{"formula": "PbTaGe2", "sg": "P-4m2", "xc": "PET-OMAD-S (machine-learned potential)", "remark": "without LO-TO splitting", "maximum zone-center phonon frequency (no LO-TO splitting) [1/cm]": 264}
{"formula": "anatase TiO2", "sg": "I4_1/amd", "case": "(001) biaxial strain, ε = +1%", "xc": "r²SCAN+D3(BJ)", "remark": "without LO-TO splitting", "maximum zone-center phonon frequency (no LO-TO splitting) [1/cm]": 614, "expt.": "unstrained TiO2 (anatase, I41/amd): highest zone-centre phonon 639 cm⁻¹ (powder, Raman)"}
{"formula": "RuZrSr2O6", "sg": "I4/m", "xc": "MACE-MPA-0 (machine-learned potential)", "remark": "without LO-TO splitting", "maximum zone-center phonon frequency (no LO-TO splitting) [1/cm]": 720}
{"formula": "PbSb2O6", "sg": "R-3m", "xc": "MACE-MPA-0 (machine-learned potential)", "remark": "without LO-TO splitting", "maximum zone-center phonon frequency (no LO-TO splitting) [1/cm]": 778}
{"formula": "Ni2KPBr", "sg": "I4mm", "xc": "PBE", "remark": "without LO-TO splitting", "maximum zone-center phonon frequency (no LO-TO splitting) [1/cm]": 355}
{"formula": "TiWSe4", "sg": "P-6m2", "xc": "GFN1-xTB (tight binding)", "remark": "without LO-TO splitting", "maximum zone-center phonon frequency (no LO-TO splitting) [1/cm]": 297}
{"formula": "HfTiSi", "sg": "P6_3/mmc", "case": "(0001) biaxial strain, ε = -1.2%", "xc": "PBEsol", "remark": "without LO-TO splitting", "maximum zone-center phonon frequency (no LO-TO splitting) [1/cm]": 368}
{"formula": "LaOBiS2", "sg": "P4/nmm", "xc": "vdW-DF-cx", "remark": "without LO-TO splitting", "maximum zone-center phonon frequency (no LO-TO splitting) [1/cm]": 497}